DFT results

HSE03 gives C2Si (space group P3m1) a calculated minimum vertical band gap of 3.737 eV.
DFT-r2SCAN gives Te substituting for Sb in NaCdSb (space group Pnma) (12.5% Te) an a of 7.873 Å, a b of 4.731 Å, a c lattice constant of 8.719 Å, an average of the 9 shortest interatomic distances from the doping site of 3.242 Å and a relative change in volume per atom of 0.660 %.
DFT-PBE predicts that the (10-10) surface of ZnO (zinc oxide) (slab thickness = 8.4 Å) has a surface energy σ of 1.08 J/m2.
As measured, ZrN (Fm-3m) has a formation enthalpy of -365.5 kJ/mol (298 K). DFT-PBE gives rock-salt ZrN (space group Fm-3m) (remark: doubtful: it includes the strain energy of another functional's geometry) a formation energy of -1.76 eV per atom.
r2SCAN+D3(BJ) predicts that neutral Cd on the Au site (CdAu) (13-fold site) in γ-brass Au5Cd8 (gold-rich, 26 atoms/cell) (remark: doubtful: it includes the strain energy of another functional's geometry) has a formation energy of 0.25 eV.
DFT-PBEsol predicts that Ag3Zn2 (space group R-3m) has a DOS within ~0.4 eV of EF of 0.279 states/eV per atom.
DFT-HSE06 predicts that orthorhombic perovskite calcium ruthenium trioxide has a largest on-site spin moment of 1.187 μ_B.
PET-MAD-S 1.6 (machine-learned potential) gives the (11-20) surface of GaAlN2 (space group R3m) (slab thickness = 7.8 Å) a surface energy σ of 2.25 J/m2.
DFT-PBEsol gives the (11-20) surface of WN2 (tungsten dinitride) (space group P6_3/mmc) (slab thickness = 5.8 Å) an avg. NN distance rNN of 1.568 Å, a geometric slab thickness excluding atomic radii of 4.315 Å and a shortest interatomic distance of 1.318 Å.
MACE-MPA-0 (machine-learned potential) gives BaAl2P2 (space group P6_3/mmc) a wavenumber of the lowest-lying optical phonon at the Brillouin zone centre (negative if imaginary) of 50.45 1/cm.
DFT-PBE gives a substitutional Al impurity at the Ge site (AlGe) in α-cristobalite germanium dioxide (site fraction 1/8) (remark: doubtful) a substitution energy E_sub of -1.19 eV.
Experiment gives CrB (Cmcm) a volume of 8.50 Å³/atom (diffraction). DFT-PBEsol gives CrB (space group Cmcm) an average volume per atom of 8.1 A^3/atom.
PW91 gives Au2Cu (space group P-3m1) an average volume per atom of 16.4 A^3/atom.
DFT-PBE gives Zr3Ti5N4 (space group Amm2) a DOS within ~0.4 eV of EF of 0.540 states/eV per atom.
Experiment gives GaTe0.5Se0.5 (alloy, monoclinic, C2/m) a band gap of 1.8 eV (nanostructure, photoluminescence). DFT (LDA) gives a 2D slab of Ga2TeSe (space group R3m) (2-layer slab) a calculated bandgap energy of 0.89 eV.
DFT-PBE predicts that the (100) surface of HfNi2Si2 (space group I4/mmm) (slab thickness = 3.8 Å) has an avg. NN distance rNN of 2.334 Å, a geometric slab thickness excluding atomic radii of 2.386 Å and a shortest interatomic distance of 2.241 Å.
DFT (LDA) gives a 2D slab of HfPtSe4 (space group C2/m) (2-layer slab) an electron affinity (EA) of 5.13 eV.
MACE-MPA-0+D3(BJ) (machine-learned potential) predicts that Hf3S4Se2 (space group Cm) has an average volume per atom of 22.3 A^3/atom.
PET-OMat-S (machine-learned potential) predicts that InGaAs2 (space group Pmn2_1) has an average volume per atom of 26.6 A^3/atom.
PET-MAD-S 1.6 (machine-learned potential) predicts that orthorhombic Ti3Sn has an average volume per atom of 18.0 A^3/atom.
DFT (LDA) gives a substitutional As impurity at the Sn site (AsSn) in Si2GeSn (space group Pmma) (12.5% As doping) (remark: doubtful) a DOS within ~0.4 eV of EF of 0.146 states/eV per atom.
DFT-PBE gives the (001) surface of K2NiF4-type barium orthoplumbate (slab thickness = 13.4 Å) a surface energy σ of 0.53 J/m2.
SCAN gives the (010) surface of HfZrO4 (space group Pc) (10.1 Å film) (remark: doubtful: it includes the strain energy of another functional's geometry) a surface energy σ of 2.05 J/m2.
PET-OMat-S (machine-learned potential) gives Ta substituting for Th in ThGeO4 (space group I41/amd) (1 in 6) a substitution energy E_sub of 5.46 eV.
PET-OMat-S (machine-learned potential) gives a substitutional Sb impurity at the Bi site (SbBi) in Ba4Bi3 (space group I-43d) (site fraction 1/12) a substitution energy E_sub of -0.28 eV.
DFT-PBE gives the (100) surface of perovskite sodium magnesium fluoride (space group Pnma) (slab thickness = 5.5 Å) (remark: doubtful: it includes the strain energy of another functional's geometry) a surface energy σ of 0.68 J/m2.
revPBE+D3(BJ) predicts that the (100) surface of La2GaAlO6 (space group I4/m) (10.8 Å film) (remark: doubtful: it includes the strain energy of another functional's geometry) has a surface energy σ of 1.66 J/m2.
DFT-PBEsol gives a (010) thin film of TiSi2 (titanium disilicide) (approximately 10 Å thick) a calculated bandgap energy of 0.00 eV.
In the lab, Li (P63/mmc) shows a volume of 21.34 Å³/atom (78 K, diffraction). DFT-PBE predicts that hcp Li (space group P63/mmc) has an average volume per atom of 20.1 A^3/atom.
DFT-PBE gives HfTiSn2O8 (space group Imm2) a calculated bandgap energy of 1.88 eV.
PBE+D3(BJ) predicts that the (001) surface of BaSeS3 (space group P2_1/m) (slab thickness = 6.8 Å) has an electron affinity (EA) of 3.47 eV.
DFT-PBEsol gives a neutral Br vacancy (VBr) (next to 1 Ge) in Cs2Ge2Br3I3 (space group Cm) (supercell size: 30 atoms) a mean outward relaxation of the nearest neighbours around the defect of 0.392 Å and a maximum atomic displacement in the host lattice of 0.397 Å.